When a neutral vacancy on the oxygen sublattice (next to 3 Cd and 1 Zn) in Cd₃MgO₈Zn₄ (P3m1) (32-atom supercell) is calculated with GGA-PBEsol, the theoretical width of the largest electronic gap close to E_F is 0.671 eV and the theoretical E_LUMO − E_HOMO is 0.671 eV.
We ran PBE0@PBE on HfO2 (P42/nmc) and found that its theoretical width of the largest electronic gap close to E_F is 7.291 eV and its theoretical E_LUMO − E_HOMO is 7.291 eV. As measured, HfO2 (amorphous) has a band gap of 5.7 eV (electron energy loss spectroscopy).
We ran r2SCAN+rVV10 on a neutral vacancy on the strontium sublattice in Mg₂Sb₂Sr (P-3m1) (30-atom supercell) and found that its theoretical width of the largest electronic gap close to E_F is 1.318 eV and its theoretical E_LUMO − E_HOMO is 0.000 eV.
We ran GGA-PBE on substitutional tellurium on the bromine site in BrIn (Cmcm) (1 of 12 replaced) and found that its theoretical width of the largest electronic gap close to E_F is 0.796 eV and its theoretical E_LUMO − E_HOMO is 0.000 eV. Experimentally, undoped BrIn (Cmcm) has a band gap of 2.13 eV (single crystal, 2 K, wavelength-modulated absorption).
When Ge3SSeTe (P3m1) is calculated with HSE06@PBE, the theoretical width of the largest electronic gap close to E_F is 0.471 eV and the theoretical E_LUMO − E_HOMO is 0.471 eV.
When β-OPb (Pbcm) is calculated with HSE06@PBE, the theoretical width of the largest electronic gap close to E_F is 2.971 eV and the theoretical E_LUMO − E_HOMO is 2.971 eV. In experiments on it, the band gap is 2.8 eV (massicot).
When Ga₄SSe₃ (P3m1) is calculated with PBE+D3, the theoretical width of the largest electronic gap close to E_F is 0.837 eV and the theoretical E_LUMO − E_HOMO is 0.837 eV.
We ran LAK on HfZrO4 (Pc) and found that its theoretical width of the largest electronic gap close to E_F is 4.430 eV and its theoretical E_LUMO − E_HOMO is 4.430 eV.
When Al₄AsP₃ (Amm2) is calculated with GGA-PBEsol, the theoretical width of the largest electronic gap close to E_F is 1.174 eV and the theoretical E_LUMO − E_HOMO is 1.174 eV.
We ran GGA-PBEsol on AlCoNa₂O₄ (C2/m) (remark: doubtful) and found that its theoretical width of the largest electronic gap close to E_F is 1.202 eV and its theoretical E_LUMO − E_HOMO is 1.202 eV.
We ran GGA-PBE on InGaMgO4 (R3m) and found that its theoretical width of the largest electronic gap close to E_F is 1.929 eV and its theoretical E_LUMO − E_HOMO is 1.929 eV.
We ran GGA-PBEsol on Cs2IBr (I4/mmm) (under -0.8% of biaxial strain in the (001) plane) and found that its theoretical width of the largest electronic gap close to E_F is 4.130 eV and its theoretical E_LUMO − E_HOMO is 4.130 eV.